Benchmark for spinel MnGa2O4

Néel temperature
- calculated, r²SCAN+U: 51 K
- lab: 33 K (spinel)
- lab: 32 K (spinel)

Lattice constant a
- calculated, DFT (PBEsol): 8.434 Å
- calculated, DFT (PBE): 8.536 Å
- calculated, PBE+U: 8.583 Å
- lab: 8.435 Å (spinel, X-ray diffraction)
- lab: 8.461 Å (spinel)
- lab: 8.451 Å (powder diffraction)

Curie-Weiss temperature
- calculated, r²SCAN+U: -100 K
- lab: -154 K (cubic)
- lab: -128 K (spinel, by extrapolation, magnetic susceptibility)